{"formula": "CoLi₂S₄Sn", "sg": "Fmm2", "xc": "PBEsol+U", "magnetic moment [μ_B/atom]": 0.0}
{"formula": "Ge₇S₈Sn", "sg": "Cm", "xc": "LDA", "theoretical bandgap energy [eV]": 1.2}
{"formula": "Hf3Ge2", "sg": "P4/mbm", "case": "-1% biaxial strain in the (110) plane", "xc": "CHGNet 0.3.0 (machine-learned potential)", "ΔE vs. the undeformed cell [meV atom⁻¹]": 1.459, "⟨σ_∥⟩ (tension positive) [GPa]": -1.184}
{"formula": "Al₈Cu₃Rh", "sg": "C2", "case": "-2.4% biaxial strain in the (001) plane", "xc": "LDA", "largest Al–ligand distance in the first coordination shell [Å]": 3.379, "out-of-plane strain ε_⊥ for the (001) orientation [%]": 3.368}
{"formula": "CaO₆Ru₂Sr", "sg": "Amm2", "case": "-1% uniaxial strain along [010]", "xc": "PBEsol", "electronic density of states near the Fermi level (within about 0.2 eV) [states/eV per atom]": 0.671, "ΔE vs. the undeformed cell [meV atom⁻¹]": 1.426, "σ_uniaxial (tensile > 0) [GPa]": -3.478}
{"formula": "C₃Hf₂Ta", "sg": "C2/m", "xc": "PBEsol", "electronic density of states near the Fermi level (within about 0.4 eV) [states/eV per atom]": 0.233, "energy relative to the C2/m ordering with 50% unlike pairs [meV atom⁻¹]": -2.235}
{"formula": "AgIn", "sg": "P3m1", "case": "+2.4% biaxial strain in the (0001) plane, other dimensions held", "xc": "PBEsol", "remark": "doubtful: the k-mesh, or the interpolation on it, may be too coarse", "electronic density of states near the Fermi level (within about 0.2 eV) [states/eV per atom]": 0.348}
{"formula": "zinc-blende BeSe", "sg": "F-43m", "xc": "PET-OMAD-S (machine-learned potential)", "atomic volume [Å3/atom]": 17}
{"formula": "GePt₄Si", "sg": "Pmn2₁", "xc": "AM05", "electronic density of states near the Fermi level (within about 0.4 eV) [states/eV per atom]": 0.208}
{"formula": "HfNiSi₂", "sg": "Pmn2₁", "case": "+0.75% biaxial strain in the (001) plane", "xc": "PBEsol", "electronic density of states near the Fermi level (within about 0.2 eV) [states/eV per atom]": 0.294, "ΔE vs. the undeformed cell [meV atom⁻¹]": 1.545, "⟨σ_∥⟩ (tension positive) [GPa]": 2.309}
{"formula": "CSiTi₂", "sg": "Pmmn", "xc": "PBE", "E_f [eV/atom]": -0.6}
{"formula": "LaMn₂O₆Y", "sg": "P-3m1", "xc": "PBE+U", "magnetic moment [μ_B/atom]": 0.8}
{"formula": "AlI₃O₉", "sg": "P6₃", "xc": "PBEsol", "atomic volume [Å3/atom]": 14}
{"formula": "C₂SiTi", "sg": "R3m", "case": "+1.5% biaxial strain in the (0001) plane", "xc": "PBEsol", "theoretical bandgap energy [eV]": 1.3}
{"formula": "F₆K₂NaY double perovskite", "xc": "PBE", "atomic volume [Å3/atom]": 18}
{"formula": "Cd3HgS2Se2", "sg": "Pmm2", "case": "-0.75% biaxial strain in the (100) plane", "xc": "PBE+D3(BJ)", "atomic volume [Å3/atom]": 27}
{"formula": "MnCoGe", "sg": "P63/mmc", "case": "+2% biaxial strain in the (0001) plane, other dimensions held", "xc": "PBEsol", "theoretical bandgap energy [eV]": 0.0}
{"formula": "Al₃As₂P", "sg": "P3m1", "xc": "GFN1-xTB (tight binding)", "Hill shear modulus [GPa]": 31.06, "VRH Young's modulus [GPa]": 80.93, "stiffness matrix element C11 [GPa]": 117.8, "stiffness matrix element C12 [GPa]": 47.95, "stiffness matrix element C13 [GPa]": 39.48, "stiffness matrix element C33 [GPa]": 125.9}
{"formula": "wurtzite AsB", "case": "+2.4% biaxial strain in the (0001) plane", "xc": "PBEsol", "theoretical bandgap energy [eV]": 0.9, "experimental value": "unstrained AsB (zincblende, F-43m): band gap = 1.82 eV"}
{"formula": "BGaN₂", "sg": "Pmm2", "xc": "LDA", "theoretical smallest direct gap [eV]": 2.022}
{"formula": "AgAsClIn", "sg": "I2₁2₁2₁", "case": "-2% biaxial strain in the (001) plane", "xc": "optB88-vdW", "ΔE vs. the undeformed cell [meV atom⁻¹]": 2.172, "⟨σ_∥⟩ (tension positive) [GPa]": -0.630}
{"formula": "Ba2Mn3As2O2", "sg": "I4/mmm", "case": "on the lattice of Ba2Zn3As2O2", "xc": "PBE", "magnetic moment [μ_B/atom]": 1.0}
{"formula": "β-Si3N4", "sg": "P63/m", "case": "+1.5% shear strain between [11-20] and [1-100]", "xc": "SevenNet-0 (machine-learned potential)", "ΔE vs. the undeformed cell [meV atom⁻¹]": 0.813, "shearing stress [GPa]": 1.650}
{"formula": "Cd₂MgPb", "sg": "P6₃/mmc", "xc": "MACE-MPA-0 (machine-learned potential)", "remark": "doubtful: it relaxed to a cell whose proportions differ from the given one's by over 8%", "atomic volume [Å3/atom]": 28}
{"formula": "AlGa₂N₃", "sg": "P-3m1", "case": "at 3 GPa", "xc": "SevenNet-l3i5 (machine-learned potential)", "remark": "without LO-TO splitting", "top zone-centre optical mode [cm⁻¹]": 746}
{"formula": "Nb2MoVO8", "sg": "Pm", "case": "+2% uniaxial strain along [100], other dimensions held", "xc": "BLYP", "electronic density of states near the Fermi level (within about 0.4 eV) [states/eV per atom]": 0.518, "electron spin polarization in an energy window around E_F [%]": 18.98, "largest atomic spin magnetic moment [μB]": 1.170}
{"formula": "BiSb₂ScSe₆", "case": "2D slab", "xc": "PBEsol", "reciprocal of the direction-averaged inverse hole effective mass [m₀]": 0.873}
{"formula": "CoFe₄Pt₃", "sg": "I4/mmm", "case": "+2.4% biaxial strain in the (001) plane", "xc": "PBE", "magnetic moment [μ_B/atom]": 1.8}
{"formula": "InGaSb2", "sg": "Pmc21", "xc": "PET-OMat-S+D3(BJ) (machine-learned potential)", "remark": "without LO-TO splitting", "top zone-centre optical mode [cm⁻¹]": 207}
{"formula": "aurostibite (AuSb₂)", "xc": "LDA", "atomic volume [Å3/atom]": 24, "experimental value": "volume = 24.60 Å³/atom (diffraction)"}
{"formula": "Sr2ScMn3O7", "sg": "Pmmm", "xc": "r²SCAN", "largest atomic spin magnetic moment [μB]": 4.070}
{"formula": "D03-ordered AlFe₃", "case": "on the lattice of Fe3Ga", "xc": "LDA", "theoretical bandgap energy [eV]": 0.0, "experimental value": "unstrained AlFe3 (Fm-3m): band gap = 0 eV (metallic, no gap)"}